| crystal | space group | case | theory | remark | result | lab value |
|---|---|---|---|---|---|---|
| TiMgBi₂O₆ | R3 | - | HSE | - | theoretical band gap 4.16 eV | - |
| ordered Hf₀.₅Zr₀.₅N | R3̄m | Zn at an interstitial site (Znᵢ) | r²SCAN | with one N atom pushed out of its site | insertion voltage V_ins (one Zn atom added) -3.90 V; partial atomic volume of a single added Zn atom 24.0 Å3 | - |
| Al₂Fe₃Th | P6/mmm | - | r²SCAN | - | r.m.s. velocity on the Fermi surface 2.87 10⁵ m/s; Drude plasma frequency for E ∥ a 2.71 eV; ωp (E ∥ b) 2.71 eV; plasma frequency ωp along c 3.59 eV | - |
| CuY₃SiSe₇(101̄0) surface | P6₃ | - | RPBE | - | H adsorption energy (RPBE) 1.17 eV | - |
| sylvanite (AuAgTe₄) | - | - | r2SCAN+rVV10 | - | mean atomic volume 28.4 Å³/atom | volume 27.81 Å³/atom (diffraction) |
| Pb₂CoLa₆(102) surface | Amm2 | slab: large | r²SCAN | - | hydrogen adsorption energy calculated with the r²SCAN functional -0.91 eV; sulfur adsorption energy calculated with the r²SCAN functional -3.74 eV; difference in adsorption energies (H minus S) at the r²SCAN level 2.83 eV | - |
| MoNa₃O₄(010) surface | Pmn2₁ | - | r2SCAN+U | - | H₂O adsorption energy (ΔE_ads) at a cationic metal or metalloid center -0.82 eV; NH₃ adsorption energy (ΔE_ads) at a cationic metal or metalloid center -0.62 eV; ΔΔE_ads(H₂O − NH₃) at a metal/metalloid ion site -0.20 eV | - |
| ZrP₂(111) surface | Pnma | - | r2SCAN+rVV10 | - | γ_surf 1.45 J m-2 | - |
| Bi₂Ca₃Ge₃O₁₂ | Ia3̄d | - | r²SCAN | - | electronic contribution to the dielectric constant from r2SCAN 4.09 | - |
| TaInS₂ | P6̄m2 | - | r²SCAN | - | mean atomic volume 20.9 Å³/atom | - |
| TiV2C2 | Immm | (011) surface | RPA, on RPBE's structures | - | E_ads^RPA(CO) -1.90 eV | - |
| Cu₃PdLa₃(021) surface | Cmcm | - | r²SCAN | - | γ_surf 0.94 J m-2 | - |
| BaPo | Fm3̄m | - | HSE | - | theoretical smallest valence-to-conduction band separation at the same k-point 2.59 eV; theoretical electronic band gap Eg with SOC included 1.31 eV | - |
| RuLa₃(001) surface | Pnma | - | r²SCAN | - | γ_surf 0.81 J m-2 | - |
| CdInAsTe | R3m | neutral Te vacancy | r2SCAN+rVV10 | - | net moment change per monovacancy (ΔM_vac) 0.00 μ_B | - |
| GaCd₂CuTe₄(110) surface | I4̄2m | - | HSE06, as a correction to r2SCAN+rVV10 | - | HSE06 ionization potential of the most stable surface 5.41 eV; electron affinity (EA) from the HSE06 hybrid functional 3.90 eV | - |
| MnFeCo2 | Fm-3m | - | r²SCAN | - | volumetric mass density 8.27 g/cc; energy above the convex hull of competing phases 19 meV atom⁻¹; atomization energy per atom 4.52 eV/atom; Fermi-level density of states 0.38 per eV per atom | - |
| AsTeSe₂ | P1 | - | HSE | - | theoretical band gap 0.81 eV | - |
| ordered In₁.₅Al₀.₅O₃ | R3̄ | - | HSE | - | theoretical smallest valence-to-conduction band separation at the same k-point 3.49 eV | - |
| Zn₇Mo | Fm3̄m | He at an interstitial site (Heᵢ) | r²SCAN | with one Zn atom pushed out of its site | partial atomic volume of a single added He atom 13.3 Å3 | - |
| Hf₂BBi | P6₃/mmc | - | r²SCAN | - | bulk modulus B 118 GPa | - |
| Pb₂Lu | P6/mmm | - | r²SCAN | - | mean atomic volume 28.9 Å³/atom | Pb2Lu (I4/mmm): volume 30.03 Å³/atom (diffraction) |
| Pd3S4 | Fd-3m | (100) surface | r²SCAN | - | γ_surf 0.68 J m-2 | - |
| CuZr₆O | P1̄ | - | r2SCAN+rVV10 | - | shear modulus G 55 GPa; Young's modulus 143 GPa | - |